Simulation summary

Experiment gives H2MoO4 (phase not stated) a density of 3.112 g/cm³. We ran r2SCAN+rVV10 on MoO3·H2O (Cmc21) (no spin) and found that its volumetric mass density is 3.50 g cm⁻³ and its cohesive energy (E_coh) is 4.78 eV/atom. We ran r²SCAN on Li2WO4·H2O (P1) and found that its shear modulus μ is 13.7 GPa and its Young's modulus (Y) is 35.1 GPa. When KBiO2 (C2/c) is calculated with HSE06, the calculated minimum vertical gap between the valence and conduction bands is 2.72 eV. We ran r²SCAN on RbNaSiO3 (P21) and found that its total (electronic + ionic) dielectric constant is 7.6. When KLiWO4 (P63) is calculated with HSE06, the calculated minimum vertical gap between the valence and conduction bands is 6.24 eV. We ran r2SCAN+rVV10 on K4MgI6 (Im-3m) and found that its volumetric mass density is 3.23 g cm⁻³, its formation energy ΔEcp relative to the most competing phases is 58 meV/atom and its cohesive energy (E_coh) is 2.80 eV/atom. We ran r2SCAN+rVV10 on Ag2VO2(AsO4) (P-1) and found that its Brillouin figure (n⁷p²/ρv)_max is 678 10⁻⁹ m² s/kg, its pressure derivative of the average refractive index (dn/dP) is 9.65 10⁻³ per GPa and its maximum acousto-optical figure of merit n⁶p²/(ρv³) for longitudinal sound waves is 21 10⁻¹⁵ s³/kg. We ran r²SCAN on NiCuBe2 (Fm-3m) and found that its vF (rms) is 8.44 10⁵ m/s. When PaZrTc2 (Fm-3m) is calculated with r2SCAN, fully quasi-harmonic, the orientationally averaged coefficient of linear thermal expansion αL at 300 K from fully quasiharmonic r²SCAN calculations is 6.3 ppm/°C. Experimentally, BiI3 (R-3) has a smallest direct gap of 1.96 eV (single crystal, spectroscopic ellipsometry). When rhombohedral BiI3 (R-3) is calculated with HSE06, the calculated minimum vertical gap between the valence and conduction bands is 3.09 eV. When HfIr2B2C (I4/mmm) is calculated with r²SCAN, the volume per atom is 11.9 Å³/atom. We ran DD-r2SCANH with spin-orbit coupling on Na5AgSb2S6 (Pm) and found that its calculated band gap is 3.71 eV. We ran r2SCAN+rVV10 on AgZr2S3Cl3 (P31m) and found that its volumetric mass density is 3.68 g cm⁻³, its formation energy ΔEcp relative to the most competing phases is 25 meV/atom and its cohesive energy (E_coh) is 4.79 eV/atom. We ran r2SCAN+rVV10 on Ta2O5 (Cmmm) (remark: without LO-TO splitting) and found that its highest optical phonon frequency at Γ is 867 cm^-1. When Ba3BN2I3 (P21/m) is calculated with r2SCAN+rVV10, the volume per atom is 35.6 Å³/atom. We ran r²SCAN on Mo3Re2C (P4132) and found that its current spin polarisation (positive for majority spin) is 0.0 %, its minimum plasma frequency over all directions is 2.23 eV, its ħω_p (largest principal component) is 2.23 eV, its resistivity × mean free path (ρλ) is 19.7 10⁻¹⁶ Ω m², its minimum ρλ over the transport axes is 19.7 10⁻¹⁶ Ω m² and its ρ × λ (worst-case axis) is 19.7 10⁻¹⁶ Ω m². We ran DD-r2SCANH with spin-orbit coupling on CsSiPTe (Cc) and found that its calculated band gap is 2.52 eV. When KW2O6 (P4/m) is calculated with r²SCAN (remark: the magnetic order is undecided), the maximum magnetic moment on an individual atom is 0.10 Bohr magnetons, the Js is 0.02 T and the unsigned degree of spin polarisation at EF is 11 %. When CdAlSbTe (Pmm2) is calculated with r²SCAN, the calculated band gap is 1.39 eV. When hexagonal antiperovskite Ba3BiN is calculated with HSE06, the calculated band gap is 1.41 eV. We ran r²SCAN on AgBeAlO3 (R3m) and found that its volumetric mass density is 5.55 g cm⁻³, its formation energy ΔEcp relative to the most competing phases is 15 meV/atom and its cohesive energy (E_coh) is 5.56 eV/atom. We ran LDA on Ir2Pt7B (R3m) and found that its reflectivity at 58.4 nm (TDDFT) is 30.1 %, its reflectivity at 30.4 nm (TDDFT) is 3.18 %, its attenuation length at a wavelength of 58.4 nm from time-dependent DFT is 3.9 nm and its attenuation length at a wavelength of 30.4 nm from time-dependent DFT is 10.3 nm. When La2IrI (P63/mmc) is calculated with PBEsol, the smallest principal value of the phonon-limited resistivity tensor at 300 K is 34.85 μΩ·cm, the electrical resistivity anisotropy ratio (max/min) is 3.97, the ρph(77 K) from Ziman's resistivity formula is 10.03 μΩ·cm, the phonon-limited temperature coefficient of resistivity α (300 K) is 0.34 % per K, the electron mean free time in the Drude model at 300 K is 21.8 fs and the PBEsol plasma energy is 2.20 eV. We ran r²SCAN on Y4Pd2CuAu (I4/mmm) and found that its volumetric mass density is 7.93 g cm⁻³, its formation energy ΔEcp relative to the most competing phases is 44 meV/atom, its cohesive energy (E_coh) is 4.72 eV/atom and its total density of states (TDOS) at EF is 0.67 per eV per atom. When GaTeBr (Pnnm) is calculated with r2SCAN+D4, the volume per atom is 31.3 Å³/atom. When NaTl-type LiZn (Fd-3m) is calculated with r²SCAN, the magnetic moment is 0.00 μ_B/atom. We ran r²SCAN on Ba6AgInN2 (P-6m2) and found that its volume per atom is 35.4 Å³/atom. We ran HSE06 on ZrGe2O6 (C2) and found that its calculated band gap is 6.02 eV. Experimentally, CuI (F-43m) has an electronic permittivity of 4.84. When beta-CuI (P-3m1) is calculated with r²SCAN, the ε_inf is 5.35. We ran r2SCAN+rVV10 on LiAgNb2O6 (Cc) and found that its volume per atom is 11.3 Å³/atom. As measured, NaBF4 (Cmcm) has a volume of 12.11 Å³/atom (diffraction). We ran r2SCAN+rVV10 on ferruccite (NaBF4) (Cmcm) and found that its volume per atom is 11.3 Å³/atom. We ran derived from a calculation of masses (PBEsol's bands fitted to HSE06's, without spin-orbit coupling) on cubic Ca3PCl3 and found that its limited conduction-band DOS effective mass from HSE06 is 1.26 m0.